Computed values

wurtzite magnesium sulphide in No. 186, -0.8% (0001) biaxial strain by PET-OMat-S (machine-learned potential) => mean atomic volume 22.9 Å3/atom [observed: unstrained MgS (Fm-3m): volume 17.61 Å³/atom (diffraction)]
marshite (cuprous iodide), zinc-blende starting geometry by PBE+D3(BJ) => mean atomic volume 26.6 Å3/atom [observed: volume 27.74 Å³/atom (diffraction)]
CuAgBr2 in R3m, -2% uniaxial strain along [0001] by PBEsol => mean atomic volume 25.1 Å3/atom
hexagonal copper monoselenide, -1.6% (0001) biaxial strain by PBEsol => mean atomic volume 19.0 Å3/atom [observed: unstrained CuSe (P63/mmc): volume 19.31 Å³/atom (diffraction)]
Ba2CaMoO6 in No. 225 by SCAN => mean atomic volume 14.7 Å3/atom [observed: volume 14.71 Å³/atom (diffraction)]
Ge2In2O5 in No. 164 by rev-vdW-DF2 => mean atomic volume 13.6 Å3/atom
LaYV2O8 in I-4m2 by PBEsol => mean atomic volume 14.0 Å3/atom
Ta4MoC5 in No. 166, -1.5% (10-10) biaxial strain by PBEsol => mean atomic volume 10.6 Å3/atom
GaAlO3 in No. 155, R32 ordering, 75% unlike pairs by PBEsol => mean atomic volume 9.1 Å3/atom
chalcopyrite zinc germanium diarsenide, uniaxial strain ε = -1% along [001] by CHGNet 0.3.0 (machine-learned potential) => mean atomic volume 23.8 Å3/atom [observed: unstrained ZnGeAs2 (I-42d): volume 22.40 Å³/atom (diffraction)]
RhCuAl4 in No. 65, external pressure of 10 GPa by PBEsol => mean atomic volume 15.1 Å3/atom
Ba2In2O5 (barium indium oxide) in No. 139 by PBE => mean atomic volume 17.9 Å3/atom [observed: Ba2In2O5 (Ima2): volume 16.97 Å³/atom (diffraction)]
Ruddlesden-Popper distrontium stannate in No. 139, +1% (100) biaxial strain by rigid-ion Morse (force field) => mean atomic volume 15.2 Å3/atom
HfGeO4 (hafnium germanate) in No. 115, external pressure of 3 GPa by PBE => mean atomic volume 10.6 Å3/atom [observed: HfGeO4 (I41/a) at ambient pressure: volume 10.34 Å³/atom (diffraction)]
In (indium metal) in No. 220, -3% (001) biaxial strain by r2SCAN => mean atomic volume 26.2 Å3/atom [observed: unstrained In (I4/mmm): volume 25.49 Å³/atom (diffraction)]
TiO2 in Fd-3m, -2.25% biaxial strain in the (110) plane by GFN1-xTB (tight binding) => mean atomic volume 20.8 Å3/atom [observed: unstrained TiO2 (P42/mnm): volume 10.38 Å³/atom (diffraction)]
CdZn4S5 in R3m, +1.2% biaxial strain in the (10-10) plane by MACE-MPA-0 (machine-learned potential) => mean atomic volume 21.6 Å3/atom
WReO6 in No. 123, external pressure of 8 GPa by PET-OMat-S (machine-learned potential) => mean atomic volume 13.6 Å3/atom
EuScCu12As7 in No. 174 by PBE+U => mean atomic volume 15.9 Å3/atom
Hf2ZrTiO8 in No. 21, +1.2% (001) biaxial strain by PET-OMAD-S (machine-learned potential) => mean atomic volume 13.4 Å3/atom
HfSnSi2O8 in Pmmm by PBEsol => mean atomic volume 10.2 Å3/atom
NbMoN2 in No. 164, -1% (0001) biaxial strain by PET-MAD-S 1.6 (machine-learned potential) => mean atomic volume 10.3 Å3/atom
Ta3Nb5N8 in No. 156, +3% (0001) biaxial strain by PET-OMat-S (machine-learned potential) => mean atomic volume 11.6 Å3/atom
SnGe5C2 in No. 156 by GFN1-xTB (tight binding) => mean atomic volume 20.1 Å3/atom
Pd4GeSi3 in No. 6, uniaxial strain ε = -1% along [100] by PBE => mean atomic volume 15.4 Å3/atom
Cd3Ga2SnO8 in Cm by SevenNet-0 (machine-learned potential) => mean atomic volume 13.4 Å3/atom
ZrNb5CN5 in No. 156 by PBEsol => mean atomic volume 10.7 Å3/atom
LaLuO3 (lanthanum lutetium oxide) in No. 156 by PBE+D3(BJ) => mean atomic volume 14.6 Å3/atom
In3GaP2As2 in No. 8, uniaxial strain ε = +1% along [010] by MACE-MPA-0 (machine-learned potential) => mean atomic volume 26.7 Å3/atom
Rb4FeBi2 in No. 194 by PBE => mean atomic volume 46.8 Å3/atom
Sn4SiGe3 in P3m1, +1.5% biaxial strain in the (0001) plane by PBE => mean atomic volume 30.3 Å3/atom
HgPbO3 in No. 155, -1% (0001) biaxial strain by PET-OMAD-S (machine-learned potential) => mean atomic volume 14.4 Å3/atom